Simulation summary

- GaAuTe2 (P-3m1): r2SCAN meta-GGA length of lattice vector a 4.054 Å, length of lattice vector c 6.995 Å, volumetric mass density 8.703 g/cm^3, avg. NN distance r_NN 2.913 Å
- MoAl12 (Im-3): DFT (PBEsol) length of lattice vector a 7.541 Å, volumetric mass density 3.250 g/cm^3, avg. NN distance r_NN 2.715 Å, d_min(Mo–first shell) 2.715 Å, largest Mo–ligand distance in the first coordination shell 2.715 Å; vs experiment: a = 7.582 Å (cubic), density 3.28 g/cm³ (pycnometric)
- Bi2SnSe2S (Imm2): DFT (PBE) length of lattice vector a 4.618 Å, cell parameter along the b axis 6.075 Å, length of lattice vector c 11.74 Å, volumetric mass density 7.325 g/cm^3, avg. NN distance r_NN 2.989 Å, d_min(Sn–first shell) 2.972 Å
- LiC (Immm), -1.5% biaxial strain in the (100) plane: DFT (PBE) length of lattice vector a 3.644 Å, cell parameter along the b axis 4.757 Å, length of lattice vector c 5.286 Å, volumetric mass density 1.374 g/cm^3, avg. NN distance r_NN 1.709 Å, d_min(Li–first shell) 2.161 Å; vs experiment: LiC (Immm): a = 3.652, b = 4.831, c = 5.434 Å (diffraction, on the paper's own axes); unstrained LiC (orthorhombic, Immm): density 1.3 g/cm³
- Sc5Lu3Te (P-62m): r2SCAN meta-GGA length of lattice vector a 8.618 Å, length of lattice vector c 3.626 Å, volumetric mass density 6.247 g/cm^3, avg. NN distance r_NN 3.105 Å
- FeCu5Se6 (P3m1): DFT (PBEsol) length of lattice vector a 3.838 Å, length of lattice vector c 17.60 Å, volumetric mass density 6.270 g/cm^3, avg. NN distance r_NN 2.346 Å, d_min(Se–first shell) 2.317 Å, largest Se–ligand distance in the first coordination shell 2.447 Å
- AlGa5P2As4 (R3), at 6 GPa: DFT (PBEsol) length of lattice vector a 6.663 Å, length of lattice vector c 19.06 Å, volumetric mass density 5.011 g/cm^3, avg. NN distance r_NN 2.343 Å, d_min(Ga–first shell) 2.316 Å, largest Ga–ligand distance in the first coordination shell 2.406 Å
- ZrSnSe4, sheet, -2.4% uniaxial strain in its plane, at right angles to a shortest lattice vector: DFT (PBE) length of lattice vector a 3.828 Å, cell parameter along the b axis 6.613 Å, avg. NN distance r_NN 2.718 Å, height difference Δz between the highest and lowest atoms 3.222 Å, d_min(Sn–first shell) 2.729 Å, largest Sn–ligand distance in the first coordination shell 2.786 Å
- PbTiBa2O6 (P4/mmm): DFT (PBE) length of lattice vector a 4.206 Å, length of lattice vector c 8.362 Å, volumetric mass density 7.025 g/cm^3, avg. NN distance r_NN 2.207 Å
- V3Se4 (C2/m), no spin: DFT (PBEsol) length of lattice vector a 13.07 Å, cell parameter along the b axis 3.252 Å, length of lattice vector c 6.069 Å, volumetric mass density 6.662 g/cm^3, avg. NN distance r_NN 2.442 Å; vs experiment: V3Se4 (C2/m): a = 13.247, b = 3.463, c = 6.204 Å (single crystal, single-crystal structure refinement, on the paper's own axes)
- ScInN2 (R-3m): DFT (PBEsol) length of lattice vector a 3.252 Å, length of lattice vector c 15.57 Å, volumetric mass density 6.561 g/cm^3, avg. NN distance r_NN 2.264 Å, d_min(In–first shell) 2.321 Å, largest In–ligand distance in the first coordination shell 2.321 Å
- SnSSe, 2D sheet: DFT (PBE) length of lattice vector a 3.785 Å, avg. NN distance r_NN 2.657 Å, height difference Δz between the highest and lowest atoms 3.074 Å
- HfTi4Se10 (P-3m1), +1.5% biaxial strain in the (0001) plane: PBE+D3(BJ) length of lattice vector a 3.587 Å, length of lattice vector c 29.20 Å, volumetric mass density 5.918 g/cm^3, avg. NN distance r_NN 2.579 Å, d_min(Hf–first shell) 2.642 Å, largest Hf–ligand distance in the first coordination shell 2.642 Å
- ScBiAl2O6 (I-42m), at 7.5 GPa: DFT-LDA length of lattice vector a 5.075 Å, length of lattice vector c 7.350 Å, volumetric mass density 7.084 g/cm^3, avg. NN distance r_NN 1.933 Å, d_min(O–first shell) 1.838 Å, largest O–ligand distance in the first coordination shell 1.863 Å
- Au4InBi (R3), +1.5% uniaxial strain along [0001]: DFT (PBEsol) length of lattice vector a 5.523 Å, length of lattice vector c 13.77 Å, volumetric mass density 15.23 g/cm^3, avg. NN distance r_NN 2.871 Å, d_min(In–first shell) 2.990 Å, largest In–ligand distance in the first coordination shell 3.512 Å
- In6SbAs2P3 (P31m), +2% biaxial strain in the (0001) plane: DFT (PBE) length of lattice vector a 7.657 Å, length of lattice vector c 7.071 Å, volumetric mass density 4.873 g/cm^3, avg. NN distance r_NN 2.647 Å, d_min(As–first shell) 2.670 Å, largest As–ligand distance in the first coordination shell 2.702 Å